1. AlB₄As₅ in R3m, No. 160: DFT-PBE mass per unit volume 4.711 g cm⁻³, nearest-neighbor distance averaged over all atoms 2.117 angstrom, lattice parameter a 3.512 angstrom, c 44.03 angstrom, mean first-shell distance at the As site 2.125 angstrom
2. face-centered cubic lanthanum: DFT-PBEsol bulk elastic modulus 28 GPa; vs experiment: bulk modulus 24.8 GPa (fcc)
3. TiWO₅ in I4mm, No. 107: DFT-PBEsol calculated energy band gap 0.68 eV
4. ZnSe (zinc selenide): PET-OMat-S+D3(BJ) (machine-learned potential) (remark: without LO-TO splitting) highest phonon wavenumber at q = 0 (without LO–TO splitting) 209 1/cm; vs experiment: highest zone-centre phonon 207 cm⁻¹ (zincblende, Raman scattering)
5. TiSiO₄ (titanium orthosilicate) in C2, No. 5, +2% biaxial strain parallel to (010): DFT-PBEsol lattice parameter a 14.61 angstrom, lattice parameter b 5.145 angstrom, c 9.502 angstrom, mass per unit volume 2.480 g cm⁻³, nearest-neighbor distance averaged over all atoms 1.693 angstrom, minimum first-shell distance around Ti 1.793 angstrom
6. K2TaNbO6 in P4/mmm, +1% biaxial strain in the (110) plane: PET-MAD-S 1.6 (machine-learned potential) (remark: without LO-TO splitting) highest phonon wavenumber at q = 0 (without LO–TO splitting) 705 1/cm
7. Li₂LaAl in Fm-3m, No. 225: DFT (r2SCAN) N(E) within ~0.2 eV of EF 0.280 states/eV per atom
8. AlV in P-6m2, No. 187, +1.5% biaxial strain parallel to (0001): DFT-PBEsol lattice parameter a 2.771 angstrom, c 4.349 angstrom, mass per unit volume 4.472 g cm⁻³, nearest-neighbor distance averaged over all atoms 2.700 angstrom, minimum first-shell distance around Al 2.700 angstrom, d_max from Al to its first coordination shell 2.771 angstrom
9. Bi₆Te₅Se in P3m1, No. 156, -1% biaxial strain parallel to (0001): PBE+D3 (remark: doubtful: it includes the strain energy of another functional's geometry) energy relative to the unstrained structure 4.137 meV/atom
10. SmLaRh₂Pt₂ in Imm2, No. 44: MACE-MPA-0 (machine-learned potential) arithmetic mean of the Voigt and Reuss shear moduli 43.85 GPa, Young's modulus (Voigt–Reuss–Hill average) 119.3 GPa
11. Lu₂Mn₂₁C₆ in Fm-3m, No. 225: DFT-PBE E_form -0.02 eV/atom
12. D019 lanthanum trialuminide: DFT-PBEsol mean atomic volume 21.7 A^3/atom
13. Ti₃Ni₃Ga₂B in Amm2, No. 38, +2% biaxial strain parallel to (001): SevenNet-l3i5 (machine-learned potential) (remark: doubtful: it relaxed to a cell whose proportions differ from the given one's by over 8%) energy relative to the unstrained structure 5.054 meV/atom, average in-plane stress (tensile positive) 3.017 GPa
14. ScIn₂GaO₆ in R3, No. 146: MACE-MPA-0+D3(BJ) (machine-learned potential) mean atomic volume 11.9 A^3/atom
15. Ti₂MnPd₂₀C₆ in Fm-3m, No. 225: DFT-PBE net magnetic moment μ 0.15 Bohr magnetons per atom
16. SrTiO₃ (strontium titanate) in Amm2, No. 38, 6 GPa: PET-MAD-S 1.6+D3(BJ) (machine-learned potential) mean atomic volume 11.4 A^3/atom; vs experiment: SrTiO3 (Pm-3m) at ambient pressure: volume 11.91 Å³/atom (diffraction)